Calculations on TiSiO4 (F-43m) with MACE-MPA-0 (machine-learned potential) yield a shear modulus (Hill average) of 26.74 GPa, a Young's modulus (Hill average) of 73.94 GPa, an elastic constant C11 of 127.2 GPa, an elastic constant C12 of 94.16 GPa, an elastic constant C44 of 36.92 GPa and a Poisson's ratio (Hill average) of 0.383.
Calculations on rhombohedral KAsF$_{6}$ (+3% uniaxial strain along [11-20], other dimensions held) with DFT (PBE) (remark: without LO-TO splitting) yield a top optical phonon of 639 cm⁻¹. When unstrained KAsF6 (R-3) is measured, the highest zone-centre phonon is 703 cm⁻¹ (powder, infrared absorption).
Calculations on Ga2AlN3 (R3) (-1.2% biaxial strain in the (0001) plane) with DFT (PBE) (remark: without LO-TO splitting) yield a top optical phonon of 696 cm⁻¹.
Calculations on trigonal NbS$_{2}$ (P-3m1) (+2% biaxial strain in the (0001) plane) with PBE+D3(BJ) yield a volume of 18.8 Å³ per atom.
Calculations on hexagonal MoW$_{3}$S$_{8}$ (P-6m2) (+2.4% biaxial strain in the (0001) plane) with PET-OMat-S+D3(BJ) (machine-learned potential) yield a volume of 18.3 Å³ per atom.
Calculations on tetragonal Cu$_{5}$FBr$_{4}$ (I4/mmm) (at 6 GPa) with DFT (PBEsol) yield a density of states within about 0.2 eV of the Fermi level of 0.080 states/eV per atom.
Calculations on orthorhombic In$_{2}$B (Pnnm) with DFT (PBE) yield a density of 6.772 g/cm³, a mean distance to the nearest neighbour of 2.445 Å, a lattice constant a of 5.246 Å, a lattice constant b of 5.934 Å, a lattice constant c of 3.787 Å and a mean distance from the In site to its 3 nearest neighbours of 2.473 Å.
Calculations on SrHfO3 (Cmcm) (+0.5% uniaxial strain along [100]) with DFT (PBE) yield a volume of 13.9 Å³ per atom.
Calculations on C2Ge5Si5 (P3m1) with MACE-MPA-0 (machine-learned potential) yield a lowest optical phonon at the zone centre (negative if imaginary) of 45.40 cm⁻¹.
With PBE+D3(BJ), we obtain for α-NaS (P-62m) (remark: doubtful: it includes the strain energy of another functional's geometry) an energy relative to the P63/mmc structure of 6.65 meV/atom.
With PET-OMat-S+D3(BJ) (machine-learned potential), we obtain for In2ScN3 (Cmc21) a lowest optical phonon at the zone centre (negative if imaginary) of 98.44 cm⁻¹.
Calculations on hexagonal SiGe (P6$_{3}$/mmc) with PW91 (remark: doubtful: it includes the strain energy of another functional's geometry) yield an energy relative to the P3m1 structure of 349.9 meV/atom.
Calculations on cubic MnTe (Fm-3m) (+1.5% biaxial strain in the (111) plane) with hybrid DFT (HSE06) (remark: not the ground state) yield a largest spin moment on one atom of 4.552 μB. In the lab, unstrained MnTe (NiAs type, P63/mmc) shows an ordered moment of 5 μB (for Mn).
With EAM (force field), we obtain for monoclinic AlAg (Pm) (+1.5% biaxial strain in the (001) plane) an energy relative to the unstrained cell of 2.087 meV/atom and a mean in-plane stress, positive in tension of 1.265 GPa.
With PET-OMat-S (machine-learned potential), we obtain for orthorhombic InNi$_{2}$Sb (Pmn2$_{1}$) (+2% uniaxial strain along [100]) a volume of 16.9 Å³ per atom.
With DFT (PBE), we obtain for tetragonal In$_{4}$BaSi$_{3}$ (P4/mmm) a density of states within about 0.2 eV of the Fermi level of 0.469 states/eV per atom.
With SCAN, we obtain for rhombohedral Pb$_{3}$Sn$_{2}$Si$_{3}$ (R3m) an energy of formation of 0.33 eV per atom.
Calculations on a free-standing 2D crystal of TiS$_{2}$ with DFT (PBEsol) (remark: doubtful) yield a work function of 5.71 eV.
Calculations on monoclinic V$_{3}$AlNaO$_{8}$ (Cm) with DFT (r2SCAN) yield a net moment of 0.23 μB per atom.
With PBE+D3, we obtain for Na2LiS3 (Amm2) a hole mass (harmonic mean over directions) of 0.930 m_e.
Calculations on orthorhombic MoWN$_{2}$ (Imm2) (+2% uniaxial strain along [100]) with DFT (r2SCAN) yield a longest distance from Mo to its first shell of neighbours of 2.222 Å and a mean transverse strain of -0.455 %.
With DFT (PBEsol), we obtain for 4H-ZnS (P63mc) (started as P63mc (form 2)) an energy of formation of -0.81 eV per atom. Measurements on ZnS (phase not stated) find a formation enthalpy of -206 kJ/mol (298 K).
Calculations on cubic perovskite RuSrO$_{3}$ with DFT (PBEsol) yield a density of states within about 0.2 eV of the Fermi level of 0.593 states/eV per atom, a spin polarisation near the Fermi level of 8.35 %, a largest spin moment on one atom of 0.983 μB and an energy relative to the Pnma structure of 20.78 meV/atom. In the lab, RuSrO3 (Pnma) shows an ordered moment of 1.4 μB (for Ru, neutron powder diffraction).
With HSE06@PBE, we obtain for tetragonal GaBN$_{2}$ (P-4m2) a computed band gap of 4.44 eV.
With DFT (PBE), we obtain for tetragonal NbN (I4$_{1}$md) (-1% biaxial strain in the (100) plane) a volume of 10.8 Å³ per atom. In experiments on unstrained NbN (Fm-3m), the volume is 10.47 Å³/atom (diffraction).
With PET-OMat-S (machine-learned potential), we obtain for cubic LaB$_{6}$ (Pm-3m) a volume of 10.2 Å³ per atom. Experimentally, LaB6 (Pm-3m) has a volume of 10.26 Å³/atom (diffraction).
Calculations on monoclinic SnTi$_{3}$Na$_{8}$O$_{12}$ (C2) (at 2 GPa) with HSE03 yield a computed band gap of 4.49 eV.
With DFT (PBEsol), we obtain for monoclinic Hg$_{2}$Pb$_{3}$S$_{5}$ (C2/m) a volume of 23.5 Å³ per atom.
Calculations on rhombohedral Cd$_{2}$STe (R-3m) with DFT-LDA yield a volume of 23.0 Å³ per atom.
Calculations on tetragonal AuCsI$_{3}$ (I4/mmm) with DFT (r2SCAN) yield a computed band gap of 0.81 eV. Experimentally, it has a band gap of 1.31 eV (mixed-valence double perovskite, direct).
With PBE+D3(BJ), we obtain for monoclinic Mo$_{2}$W$_{2}$S$_{7}$Se (Pm) (-3% uniaxial strain along [010]) a lattice constant a of 5.516 Å, a lattice constant b of 3.073 Å, a lattice constant c of 12.25 Å, a density of 6.900 g/cm³, a mean distance to the nearest neighbour of 2.399 Å and a shortest distance from W to its first shell of neighbours of 2.386 Å.
With DFT (PBEsol), we obtain for orthorhombic Sn$_{2}$ZrHfPb$_{4}$O$_{12}$ (Amm2) a longest distance from O to its first shell of neighbours of 2.206 Å.